First-principles data

Calculations on rhombohedral Sb2Te3 (R-3m, No. 166) with r2SCAN+D3(BJ) yield an a-axis length of 4.282 Å and a c-axis length of 30.90 Å. Experimentally, it has a = 4.26, c = 30.5 Å (Bi2Te3 type). With DFT-HSE06, we obtain for K2BC3N3 (Fdd2, No. 43) an a-axis length of 10.81 Å, a b of 13.50 Å, a c-axis length of 9.031 Å, a crystallographic density D_x of 1.683 g/cm³, a ⟨d_NN⟩ of 1.587 Å and a minimum nearest-neighbour distance of 1.171 Å. Experimentally, K2BC3N3 (orthorhombic) has a density of 1.749 g/cm³ (150 K, calculated from X-ray cell). With r2SCAN+D3(BJ), we obtain for tin at the vanadium position (Sn_V) in NiV2Se6 (C2/m, No. 12) (on 1 of 6 sublattice sites) an a-axis length of 12.34 Å, a b of 3.320 Å, a c-axis length of 10.15 Å, an average nearest-neighbor distance at the 7-coordinate dopant site of 2.750 Å and a change in cell volume per atom of 4.296 %. With DFT-PBEsol, we obtain for Ni substituting for Au in UAu2Sn (R-3m) (1 in 16) an a-axis length of 4.886 Å, a c-axis length of 11.94 Å, an average nearest-neighbor distance at the 8-coordinate dopant site of 2.886 Å and a change in cell volume per atom of -1.272 %. Calculations on NaMgLaTeO6 (P2_1/m, No. 11) with DFT-r2SCAN yield an a-axis length of 5.559 Å, a b of 5.533 Å and a c-axis length of 7.848 Å. Calculations on Co2BiO6 (P-31m, No. 162) with DFT-r2SCAN yield an a-axis length of 4.865 Å and a c-axis length of 4.609 Å. With DFT-r2SCAN, we obtain for indium at the magnesium position (In_Mg) (next to 8 Mg and 4 Sc) in Mg5Sc4 (I4/mmm, No. 139) (10% In-doped) an a-axis length of 9.441 Å, a c-axis length of 4.693 Å, an average nearest-neighbor distance at the 12-coordinate dopant site of 3.158 Å and a change in cell volume per atom of -1.178 %. With DFT-r2SCAN, we obtain for cadmium at the copper position (Cd_Cu) (next to 3 Ag, 3 Co and 6 Cu) in CoAg2Cu (P3m1, No. 156) (16.7% Cd-doped) an a-axis length of 2.764 Å, a c-axis length of 26.77 Å, an average nearest-neighbor distance at the 12-coordinate dopant site of 2.848 Å and a change in cell volume per atom of 2.524 %. Calculations on Y substituting for Sr in SrTaNO2 (I4cm) (1 in 8) with DFT-r2SCAN yield an a-axis length of 5.579 Å, a c-axis length of 8.322 Å, an average nearest-neighbor distance at the 8-coordinate dopant site of 2.565 Å and a change in cell volume per atom of -1.677 %. With DFT-r2SCAN, we obtain for YSc4N5 (C2/m, No. 12) an a-axis length of 10.77 Å, a b of 3.247 Å and a c-axis length of 7.967 Å. Calculations on a (100) film of Ag4In5 (approximately 10 Å thick) with DFT-PBEsol yield an a-axis length of 3.279 Å, a b of 11.70 Å, a ⟨d_NN⟩ of 2.871 Å and a z_max − z_min of the atomic positions of 10.02 Å. With DFT-HSE06, we obtain for boron at the aluminum position (B_Al) in chalcopyrite AgAlS2 (on 1 of 10 sublattice sites) an a-axis length of 5.708 Å, a c-axis length of 10.22 Å, an average nearest-neighbor distance at the 4-coordinate dopant site of 1.954 Å and a change in cell volume per atom of -2.753 %. Calculations on manganese at the hafnium position (Mn_Hf) in HfCu2 (I4/mmm, No. 139) (on 1 of 9 sublattice sites) with DFT-r2SCAN yield an a-axis length of 3.248 Å, a c-axis length of 8.317 Å, an average nearest-neighbor distance at the 10-coordinate dopant site of 2.695 Å and a change in cell volume per atom of -1.091 %. With DFT-r2SCAN, we obtain for Mg substituting for Zn in ZnMoO4 (P2/c) (1 in 8) an a-axis length of 4.679 Å, a b of 5.737 Å, a c-axis length of 4.871 Å, an average nearest-neighbor distance at the 6-coordinate dopant site of 2.093 Å and a change in cell volume per atom of 0.015 %. With DFT-r2SCAN, we obtain for Zr substituting for Y (14-fold site) in Y5Zn2Bi (I4/mcm) (1 in 20) an a-axis length of 8.129 Å, a c-axis length of 12.84 Å, an average nearest-neighbor distance at the 14-coordinate dopant site of 3.354 Å and a change in cell volume per atom of -1.170 %. Calculations on gallium at the mercury position (Ga_Hg) in Hg4ZnSeTe4 (I-4, No. 82) (on 1 of 12 sublattice sites) with DFT-r2SCAN yield an a-axis length of 10.11 Å, a c-axis length of 6.396 Å, an average nearest-neighbor distance at the 4-coordinate dopant site of 2.638 Å and a change in cell volume per atom of -0.181 %. Calculations on Zn replacing B in LiBaBO₃ (P2₁/c, no. 14) (25% Zn) with DFT-HSE06 yield an a-axis length of 6.654 Å, a b of 7.415 Å, a c-axis length of 7.276 Å, an average nearest-neighbor distance at the 3-coordinate dopant site of 1.867 Å and a change in cell volume per atom of 4.852 %. Calculations on PtZnC4N4 (P4_2/mcm, No. 132) with DFT-r2SCAN yield an a-axis length of 5.353 Å and a c-axis length of 13.46 Å. Experimentally, PtZnC4N4 (P42/mcm) has a = 5.359, c = 13.455 Å (single crystal, 291 K, single-crystal X-ray diffraction). Calculations on a (100) film of CrB (about 9 Å thick) with DFT-PBEsol yield an a-axis length of 2.894 Å, a b of 7.773 Å, a ⟨d_NN⟩ of 1.931 Å and a z_max − z_min of the atomic positions of 7.214 Å. With DFT-r2SCAN, we obtain for gallium at the silicon position (Ga_Si) (site 9 of 10) in Sn3GeSi10 (Cm, No. 8) (on 1 of 50 sublattice sites) an a-axis length of 13.38 Å, a b of 3.977 Å, a c-axis length of 12.18 Å, an average nearest-neighbor distance at the 4-coordinate dopant site of 2.417 Å and a change in cell volume per atom of 0.158 %. Calculations on phosphorus at the silicon position (P_Si) (site 4 of 10) in SnGe2Si5 (P3m1, No. 156) (on 1 of 30 sublattice sites) with DFT-r2SCAN yield an a-axis length of 3.967 Å, a c-axis length of 26.23 Å, an average nearest-neighbor distance at the 4-coordinate dopant site of 2.382 Å and a change in cell volume per atom of -0.289 %. With DFT-PBEsol, we obtain for CdHg3STe3 (Amm2) an a-axis length of 4.489 Å, a b of 8.990 Å, a c-axis length of 12.71 Å, a crystallographic density D_x of 7.309 g/cm³, a ⟨d_NN⟩ of 2.686 Å and a mean bond length at the Hg site for 4-fold coordination of 2.763 Å. With DFT-PBEsol, we obtain for MnFeS3 (P2_1/m, No. 11) an a-axis length of 5.684 Å, a b of 3.233 Å, a c-axis length of 7.859 Å, a crystallographic density D_x of 4.859 g/cm³, a ⟨d_NN⟩ of 2.230 Å and a cell angle beta (conventional cell) of 101.7 deg. Calculations on tetragonal perovskite KNbO3 with DFT-PBEsol yield an a-axis length of 3.970 Å, a c-axis length of 4.067 Å, a crystallographic density D_x of 4.665 g/cm³, a ⟨d_NN⟩ of 2.095 Å and a mean bond length at the Nb site for 6-fold coordination of 2.005 Å. Experiment gives it a = 4.002, c = 4.064 Å (tetragonal perovskite). Experiment gives KNbO3 (rhombic, Amm2) a density of 4.64 g/cm³. Calculations on iodine at the sulfur position (I_S) in stannite Cu2CdSnS4 (on 1 of 16 sublattice sites) with DFT-r2SCAN yield an a-axis length of 5.634 Å, a c-axis length of 11.07 Å and an average nearest-neighbor distance at the 4-coordinate dopant site of 2.854 Å. Calculations on LaYAl2 (Fm-3m, No. 225) with DFT-r2SCAN yield an a-axis length of 7.415 Å. With DFT-r2SCAN, we obtain for carbon at the germanium position (C_Ge) (site 3 of 12) in Ge3Si (Pm, No. 6) (on 1 of 24 sublattice sites) an a-axis length of 6.773 Å, a b of 3.918 Å, a c-axis length of 12.80 Å, an average nearest-neighbor distance at the 4-coordinate dopant site of 2.084 Å and a change in cell volume per atom of -3.655 %. With DFT-PBEsol, we obtain for TiRuFeAl (F-43m) an a-axis length of 5.911 Å. With DFT-r2SCAN, we obtain for Br substituting for S (site 3 of 4) in Cd4Zn3S4Se3 (R3m) (1 in 12) an a-axis length of 4.099 Å, a c-axis length of 71.20 Å, an average nearest-neighbor distance at the 4-coordinate dopant site of 2.799 Å and a change in cell volume per atom of 1.902 %. With DFT-PBEsol, we obtain for Mn2Fe2Ni3 (I4mm, No. 107) (remark: doubtful) an a-axis length of 2.436 Å and a c-axis length of 24.58 Å. With DFT-r2SCAN, we obtain for BaAg2GaSn (P4/nmm, No. 129) an a-axis length of 4.810 Å and a c-axis length of 10.88 Å. With DFT-r2SCAN, we obtain for In substituting for Mg in MgCN2 (P63/mmc) (1 in 18) an a-axis length of 3.284 Å, a c-axis length of 9.448 Å, an average nearest-neighbor distance at the 6-coordinate dopant site of 2.347 Å and a change in cell volume per atom of 1.580 %.